| Compound | Symmetry | System | experiment | Theory | Remark | Result |
|---|---|---|---|---|---|---|
| C4H16Cl4FeN2 | P21/c | at 1.5 GPa | C4H16Cl4FeN2 (P21/c) at ambient pressure: volume = 11.92 Å³/atom (173 K, diffraction) | rVV10 | - | volume 10 Å³ per atom |
| Mg2Cu | P4/mmm | - | Mg2Cu (Fddd): volume = 18.22 Å³/atom (diffraction) | DFT (r2SCAN) | - | volume 20 Å³ per atom |
| LaZn4Ga2 | Cmmm | 10 GPa | - | r2SCAN+SOC | - | density of states within about 0.2 eV of the Fermi level 0.267 states/eV per atom |
| CsInSe2 | C2/c | - | - | SevenNet-l3i5+D3(BJ) (machine-learned potential) | - | energy of formation -0.9 eV per atom |
| Ni3Ag | I4/mmm | - | - | DFT (r2SCAN) | - | volume 12 Å³ per atom |
| Mn4Co2GaSi | P-4m2 | -1.2% biaxial strain in the (001) plane | - | MS-PBEl | doubtful | theoretical band gap 0.0 eV |
| Sr2SH2 | P-3m1 | - | - | sX-LDA | - | onset of strong absorption (10 per μm) 3.704 eV; reflectance at 589 nm 12.22 %; refractive index at 589 nm 2.075; extinction coefficient at 589 nm 0.000; refractive index at 193 nm 2.240; extinction coefficient at 193 nm 1.169 |
| GaBiS | C2/m | - | - | r2SCAN+D3(BJ) | - | energy of formation -0.4 eV per atom |